Gd3Cu4Ga7 [C2/m] by PBE+U -> enthalpy of formation -0.45 eV per atom
Pd4Se3S5 [R3], +3% biaxial strain in the (10-10) plane by r²SCAN -> E(ε) − E(0) 8.326 meV per atom, mean biaxial stress (tension positive) 2.699 GPa
HInO2 [Pmn21] by DFT-LDA -> calculated bandgap 2.14 eV [experiment: optical gap = 3.7 eV (at an unstated temperature, by diffuse reflectance, on a powder)]
CaMg2Bi2 [P-3m1] by PBE+D3(BJ) -> electron effective mass 0.04 m_0
Ba4AlSn3 [Pmm2], +3.6% biaxial strain in the (001) plane, other dimensions held by PET-MAD-S 1.6 (machine-learned potential) -> E(ε) − E(0) 20.67 meV per atom, mean biaxial stress (tension positive) 2.187 GPa
rock-salt LaTe [Fm-3m] by GGA-PBE (remark: without LO-TO splitting) -> highest Γ-point phonon frequency 146 cm^-1
MgZnSSe [Pmm2], +2% uniaxial strain along [001], other dimensions held by PET-OMat-S (machine-learned potential) -> E(ε) − E(0) 2.208 meV per atom, uniaxial stress σ (positive in tension) 1.490 GPa
WMoSe6 [Pmma] by GFN1-xTB (tight binding) (remark: doubtful: it relaxed to a cell whose proportions differ from the given one's by over 8%) -> volume per atom 31.6 Å^3/atom
Cd4Se3Te [Pmm2] by GGA-PBEsol -> Debye temperature Θ_D from the average sound velocity 174.2 K
Hf2TiMoC4 [C2/m], -0.5% uniaxial strain along [010] by GGA-PBEsol -> near-Fermi-level density of states (DOS, window half-width ≈ 0.2 eV) 0.343 states/eV per atom, E(ε) − E(0) 0.464 meV per atom, uniaxial stress σ (positive in tension) -2.392 GPa
TiCl4 [P2/c], on the lattice of HfCl4 by PBE+D3(BJ) -> calculated bandgap 2.40 eV
V2Se5 [Cmmm] by GGA-PBE -> volume per atom 26.0 Å^3/atom